First-principles data

Li2NiO3 [C2/m] by DFT-r2SCAN → atomic volume 7.9 A^3/atom
ordered Ga0.875Al0.125P [F-43m] by DFT-r2SCAN → atomic volume 20.3 A^3/atom
Zn2GeTe4 [I-4] by r2SCAN+rVV10 → atomic volume 29.7 A^3/atom
HoS [Fm-3m] by DFT-r2SCAN → atomic volume 20.5 A^3/atom; vs expt.: volume = 20.40 Å³/atom (diffraction)
CaY2Se3 [P-3m1] by DFT-r2SCAN → atomic volume 24.6 A^3/atom
chalcopyrite AgGaSe2 [I-42d] by DFT-r2SCAN → atomic volume 24.9 A^3/atom; vs expt.: volume = 24.26 Å³/atom (diffraction)
Ba2IrO4 [I4/mmm] by DFT-r2SCAN → atomic volume 15.4 A^3/atom
Li2MgTiO4 [I-4m2] by DFT-HSE06 → atomic volume 8.8 A^3/atom
SrIn2As2 [P63/mmc] by DFT-HSE06 → atomic volume 28.5 A^3/atom
CaSc2Te4 [C2/m] by DFT-r2SCAN → atomic volume 32.0 A^3/atom
MoRh5 [P-62m] by DFT-r2SCAN → atomic volume 13.9 A^3/atom
Os2Si3 [Pbcn] by DFT-r2SCAN → atomic volume 14.0 A^3/atom; vs expt.: volume = 13.74 Å³/atom (diffraction)
KCrV2O7 [P2/c] by r2SCAN+U → atomic volume 12.0 A^3/atom
Zr3Bi2Sb [Cmcm] by r2SCAN+rVV10 → atomic volume 24.5 A^3/atom
Sr3SiO5 [P63mc] by DFT-r2SCAN → atomic volume 15.9 A^3/atom; vs expt.: Sr3SiO5 (P4/ncc): volume = 14.45 Å³/atom (diffraction)
Bi2Sb2Se3 [R-3m] by r2SCAN+D4 → atomic volume 29.5 A^3/atom
Zr2Mo2C3 [R-3m] by DFT-r2SCAN → atomic volume 12.8 A^3/atom
CuAu-ordered In0.5Ga0.5Sb [P-4m2] by HSEsol → atomic volume 30.9 A^3/atom
La4Ir6O19 [I23] by DFT-r2SCAN → atomic volume 12.8 A^3/atom
ordered Ba0.2Sr0.8O [C2/m] by DFT-r2SCAN → atomic volume 18.0 A^3/atom
Ge2Te3 [P-1] by r2SCAN+rVV10 → atomic volume 34.7 A^3/atom
Sc2SnTe4 [C2/m] by r2SCANh → atomic volume 32.4 A^3/atom
chalcopyrite BeGeAs2 by r2SCAN+rVV10 → atomic volume 19.6 A^3/atom
Ba3WO6 [Fm-3m] by DFT-r2SCAN → atomic volume 17.4 A^3/atom
Hf2CN [R-3m] by DFT-r2SCAN → atomic volume 12.0 A^3/atom
ZnAs2 [I4122] by r2SCAN+rVV10 → atomic volume 21.1 A^3/atom; vs expt.: ZnAs2 (P21/c): volume = 23.29 Å³/atom (diffraction)
Hg2CdS3 [Cc] by r2SCAN+rVV10 → atomic volume 25.4 A^3/atom
zinc blende BePo by DFT-r2SCAN → atomic volume 25.4 A^3/atom
K2WSe4 [Pnma] by r2SCAN+rVV10 → atomic volume 30.8 A^3/atom
Rh3Sb [Pmmn] by DFT-r2SCAN → atomic volume 15.2 A^3/atom
MoPt [P4/mmm] by DFT-r2SCAN → atomic volume 15.2 A^3/atom
ordered Hf2Cd0.5Zn0.5 [Cmmm] by DFT-r2SCAN → atomic volume 20.6 A^3/atom